DFT results

Calculations on Mg2CuInS4 (I-42m) with r2SCAN meta-GGA yield an isotropic shear modulus μ (Hill approximation) of 23.20 GPa, a Hill-averaged Young's modulus of 62.31 GPa, an elastic constant C$_{11}$ of 83.24 GPa, an elastic constant C$_{12}$ of 58.50 GPa and an elastic constant C$_{13}$ of 56.88 GPa.
Calculations on Sc$_3$RhCo$_2$ (#139) (at 4.5 GPa) with r2SCAN meta-GGA yield a V/N of 15.4 A^3/atom.
Calculations on Ti$_4$Mn$_2$Ir$_4$NiPtAl$_4$ (#121) (fixed Hf$_4$Mn$_2$Ir$_4$NiPtAl$_4$ cell) with r2SCAN meta-GGA yield a calculated electronic band gap of 0.00 eV.
With r2SCAN meta-GGA, we obtain for InSc4N5 (I4/m) an elastic Debye temperature θ$_D$ of 768.5 K.
Calculations on V$_3$Cu (#65) with HSE06 hybrid DFT yield a bulk modulus K of 180 GPa.
With HSE06 hybrid DFT, we obtain for MgZn$_5$S$_4$Se$_2$ (#156) (at 2 GPa) a V/N of 20.9 A^3/atom.
Calculations on Pt$_5$CuSi (#123) with DFT-LDA yield a near-Fermi-level density of states (DOS, window half-width ≈ 0.2 eV) of 0.797 states/eV per atom.
With RPA@r2SCAN, we obtain for VNi$_7$ (#187) (remark: doubtful: it includes the strain energy of another functional's geometry) an E$_f$ of -0.05 eV atom⁻¹.
Calculations on Cs$_2$AgCoCl$_6$ (#164) (fixed Rb$_2$AgCoCl$_6$ cell) with PET-OMat-S (machine-learned potential) yield an isotropic shear modulus μ (Hill approximation) of 3.80 GPa, a Hill-averaged Young's modulus of 10.42 GPa, an elastic constant C$_{11}$ of 28.21 GPa, an elastic constant C$_{12}$ of 10.80 GPa, an elastic constant C$_{13}$ of 2.64 GPa and an elastic constant C$_{33}$ of 33.78 GPa.
With DFT (PBEsol), we obtain for Rb$_2$PdH$_6$ (#225) a V/N of 16.8 A^3/atom.
With DFT-LDA, we obtain for alpha-tungsten carbide (-1.5% equibiaxial strain in (11$\bar{2}$0)) a V/N of 9.9 A^3/atom. In the lab, unstrained WC (P-6m2) shows a volume of 10.32 Å³/atom (diffraction).
With r2SCAN+D3(BJ), we obtain for SbGaSe$_2$Te (#160) (at 8 GPa) a dilatation ΔV/V of -12.85 %.
Calculations on PoBiBr (#156) with HSE06+D3(BJ) yield an E$_f$ of -0.57 eV atom⁻¹.
With DFT (PBEsol), we obtain for SnMnO$_4$ (#14) (remark: doubtful) an electron effective mass of 1.12 m₀.
Calculations on Zr2Mo2C3 (R-3m) with PBEsol+DMFT yield a highest long-lived on-site d-electron moment in the paramagnetic (PM) phase of 0.062 μ_B, a max. d-shell μ$_{inst}$ of 1.737 μ_B and a quasiparticle mass enhancement 1/Z of 1.045.
Calculations on Zr$_4$NbN$_4$ (#87) with DFT (PBEsol) yield a bulk modulus K of 240 GPa.
Calculations on Na$_2$PtF$_6$ (sodium hexafluoroplatinate) (#164) with SCAN (remark: doubtful) yield an electron effective mass of 1.76 m₀.
Calculations on CaZn$_2$S$_3$ (#12) with HSE12 yield a calculated minimum direct energy gap of 3.120 eV and a direction-averaged hole mass m$_h$ (harmonic mean) of 0.534 m₀.
With r2SCAN meta-GGA, we obtain for RbNCO (#160) a total (electronic + ionic) dielectric constant of 3.9.
Calculations on Sr2BiSbO6 (R-3) with HSE06 hybrid DFT yield a calculated electronic band gap of 3.32 eV.
With LAK, we obtain for Au$_3$AsSe$_3$ (#161) an electron effective mass of 0.29 m₀.
With MACE-MPA-0 (machine-learned potential), we obtain for VPt$_7$Ge$_2$ (#139) an elastic constant C$_{44}$ of 68.41 GPa, a Poisson's ratio (Voigt–Reuss–Hill average) of 0.352, a polycrystalline longitudinal elastic wave velocity v$_l$ of 4.170 km/s, a transverse acoustic velocity v$_T$ in polycrystalline form of 1.993 km/s and an elastic Debye temperature θ$_D$ of 263.9 K.
Calculations on CoRuNi$_{16}$ (#12) with MACE-MPA-0 (machine-learned potential) yield a bulk modulus K of 216 GPa.
With r2SCAN+D3(BJ), we obtain for C$_4$H$_6$O$_2$ (#14) a direction-averaged hole mass m$_h$ (harmonic mean) of 4.584 m₀.